Compound  Symmetry  System  Theory  Remark  Result  experimental value
PbFCl-type NdSF  -  -  r²SCAN  -  volume 18 Å³/atom  volume 17.88 Å³/atom (diffraction)
ordered Mg0.25Cd0.75Se0.75Te0.25  Pmm2, #25  +1% biaxial strain in the (001) plane  r²SCAN  -  volume 24 Å³/atom  -
TaNiSr2O6  Fm-3m, #225  spins alternating (001) planes  GGA-PBEsol  -  volume 12 Å³/atom  -
Zn3CdSe4  Cm  -  HSE  -  computed smallest direct gap 2.016 eV  Zn3CdSe4 (alloy, F-43m): band gap 2.46 eV (film, 15 K, photoluminescence)
Al6NiPtTi4  Imm2, #44  +0.5% biaxial strain in the (001) plane  r²SCAN  -  volume 15 Å³/atom  -
LiTlTiF6  P312  +1.5% biaxial strain in the (0001) plane  SevenNet-0 (machine-learned potential)  -  energy relative to the unstrained cell 1.069 meV/atom; mean in-plane stress, positive in tension 0.668 GPa  -
Al2NiTi2  R3m, #160  -  r²SCAN  -  density of states within about 0.2 eV of the Fermi level 0.754 states/eV per atom  -
MnHf6As2  P-62m, #189  -  PET-OMat-S (machine-learned potential)  -  lowest optical phonon at the zone centre (negative if imaginary) 76.21 cm⁻¹  -
TaY3O7  Cmcm, #63  +4.5% shear strain between [001] and [100]  GGA-PBEsol  -  computed band gap 3.4 eV  -
ScBi2FeO6  R-3  -  LDA+U  -  largest spin moment on one atom 4.166 μB  -
praseodymium oxyselenide  P-3m1, #164  -  r²SCAN  -  largest spin moment on one atom 1.852 μB  -
Ga4AsSb3  I-42m  -  PET-OMat-S (machine-learned potential)  -  elastic constant C44 38.63 GPa; Poisson's ratio (Hill average) 0.235; Vickers hardness (empirical estimate) 4.572 GPa; longitudinal speed of sound in a polycrystal 4.077 km/s; transverse speed of sound in a polycrystal 2.399 km/s; elastic Debye temperature 259.5 K  -
Mo3TiS2Se4Te2  P3m1, #156  -  rev-vdW-DF2  -  density of states within about 0.4 eV of the Fermi level 0.327 states/eV per atom; spin polarisation near the Fermi level 2.90 %; largest spin moment on one atom 0.176 μB  -
TiNb2MoO6  R3  -  PBEsol+DMFT  -  largest lasting moment of a d shell in the paramagnet 0.762 μB; largest instantaneous moment of a d shell 1.639 μB  -
Al4PtCo2  R-3m, #166  R-3m order with 50% unlike pairs  PET-OMat-S (machine-learned potential)  -  bulk modulus 151 GPa  -
C20H16Br4FeS8Se8  P-1, #2  -1.6% biaxial strain in the (010) plane  HSE06+D3(BJ)  -  largest spin moment on one atom 3.998 μB  -
ordered Mg0.8Zn0.2Se  R-3m, #166  -  GGA-PBEsol  -  formation energy -1.1 eV/atom  -
BaSrMg2In6  C222  -4.5% biaxial strain in the (001) plane  AM05  -  density of states within about 0.2 eV of the Fermi level 0.355 states/eV per atom  -
VFeIrNi  Pmmm  +0.5% biaxial strain in the (001) plane  LDA  doubtful  net magnetic moment 0.4 μB/atom  -
ordered Cs0.5K0.25Rb0.25Mg0.5Cd0.5Sb  Fmm2, #42  -  r²SCAN  -  hole mass (harmonic mean over directions) 0.425 m_e  -
Sn3S3Se2Te  P3m1, #156  +1.6% biaxial strain in the (0001) plane  r2SCAN+rVV10  doubtful: the average over energy may be far from the value at the Fermi level itself, and can even change the other way  density of states within about 0.2 eV of the Fermi level 0.125 states/eV per atom  -
C6H6N4O2  P-1, #2  -1% biaxial strain in the (100) plane  SevenNet-0+D3(BJ) (machine-learned potential)  -  volume 9 Å³/atom  unstrained C6H6N4O2 (P-1): volume 9.31 Å³/atom (153 K, diffraction)
C7H4F2Se  P21/m  at 1 GPa  HISS+SOC  -  computed band gap 1.9 eV  -
AuIr3Hf4  Pm, #6  -  r²SCAN  -  density of states within about 0.2 eV of the Fermi level 0.605 states/eV per atom  -
CuBa2Si2O7  P-42_1m, #113  -  r²SCAN  -  volume 15 Å³/atom  volume 15.19 Å³/atom (diffraction)
ordered Cd0.5Hg0.5Se0.5Te0.5  Pmm2, #25  +3% biaxial strain in the (010) plane  r²SCAN  -  energy relative to the unstrained cell 11.64 meV/atom; mean in-plane stress, positive in tension 1.990 GPa  -
copper gallium telluride  I4/mcm, #140  -  GGA-PBEsol  -  formation energy 0.2 eV/atom  CuGaTe2 (I-42d): formation enthalpy -168.2 kJ/mol
TaLaSr2O6  R-3, #148  -  GGA-PBEsol  -  bulk modulus 128 GPa  -
NbIn3P2Cl2  Fmm2, #42  -  SevenNet-0 (machine-learned potential)  doubtful: it includes the strain energy of another functional's geometry  formation energy -0.3 eV/atom  -
CoY3Te  P2_1/m, #11  -  r2SCAN+rVV10  doubtful: it includes the strain energy of another functional's geometry  formation energy -0.7 eV/atom  -
ZnSiP2  Pna21  -0.75% uniaxial strain along [100]  r²SCAN  -  onset of strong absorption (10 per μm) 2.981 eV; reflectance at 589 nm 30.65 %; refractive index at 589 nm 3.480; extinction coefficient at 589 nm 0.001; refractive index at 193 nm 1.783; extinction coefficient at 193 nm 2.747  unstrained ZnSiP2 (I-42d): refractive index 3.31 (at 600 nm, in the basal plane, 300 K)
Sr4SbAsBr2  P2_1/m, #11  -  AM05  doubtful: it includes the strain energy of another functional's geometry  formation energy -1.6 eV/atom  -